Crystal, Symmetry, Case, Functional, Remark, Cell volume per atom [Å³ per atom], expt.
C14H12N2O4, "P-1, No. 2", +0.8% biaxial strain in the (001) plane, rVV10, -, 9.3, "unstrained C14H12N2O4 (P-1): volume = 9.71 Å³/atom (173 K, diffraction)"
SnO2 (stannic oxide), "I-42d, No. 122", -, GAM, -, 23.4, SnO2 (P42/mnm): volume = 11.92 Å³/atom (diffraction)
Ni4CoFe, "P21/m, No. 11", -, EAM (force field), -, 11.1, -
cubic inverse perovskite Ca3GeO, -, +3% biaxial strain in the (001) plane, PET-OMAD-S (machine-learned potential), -, 21.3, unstrained Ca3GeO (Pm-3m): volume = 21.14 Å³/atom (diffraction)
fcc argon, -, at 4 GPa, rVV10, -, 25.4, -
GaNbTiHf, "P4mm, No. 99", -, PET-MAD-S 1.6 (machine-learned potential), -, 17.9, -
Ga2Li2SiS6, "Cc, No. 9", -, HSE06, -, 20.8, -
C8H4As2, "P21/c, No. 14", at 2 GPa, r²SCAN+D3(BJ), -, 12.7, -
Mg4SiGeO8, F-43m, +0.75% biaxial strain in the (001) plane, PET-OMAD-S (machine-learned potential), -, 9.9, -
In7Cd, "Fm-3m, No. 225", -, SevenNet-l3i5 (machine-learned potential), -, 27.3, -
Nb2PdS6, "C2/m, No. 12", at 1 GPa, rVV10, -, 19.5, -
C11H15CuCl2N2O2, "P1, No. 1", -, rVV10, doubtful: the cell isn't fully relaxed, 9.7, -
Zr2I4BrCl, "Pm, No. 6", -, rev-vdW-DF2, -, 35.2, -
Zn2Pt2Sc, "P4/mmm, No. 123", -, PBEsol, -, 16.5, -
InAgAuPd, "F-43m, No. 216", -, MACE-MPA-0 (machine-learned potential), -, 18.1, -
Ti7Te, "Fm-3m, No. 225", -, PBEsol, -, 16.8, -
Cu3Pt6WMo2, "Cmmm, No. 65", +1% biaxial strain in the (001) plane, PET-OMat-S (machine-learned potential), -, 14.7, -
TaRh2Al, P4/mmm, -2% uniaxial strain along [110], r²SCAN, -, 14.3, -
Co2PtNi8, C2/m, -, MACE-MPA-0 (machine-learned potential), -, 11.4, -
La2CI2, "P-3m1, No. 164", -, r²SCAN+D3(BJ), -, 31.7, -
Cu4PdU, "F-43m, No. 216", -, r²SCAN, -, 14.1, -
NbLi2F6, "P-31m, No. 162", -, HSE06, -, 10.9, volume = 10.95 Å³/atom (diffraction)
Rh2FeS4, "P-1, No. 2", -, PBEsol, -, 14.6, -
Pt3ZrSr2Sb4, "P-4m2, No. 115", -, TM, -, 23.8, -